- orthorhombic-I HfO2 [Pbca], (001) surface, 15.1 Å film: HSE theoretical smallest direct gap 4.962 eV [experiment: bulk HfO2 (monoclinic, P21/c): smallest direct gap 5.61 eV (powder, 300 K, diffuse reflectance)]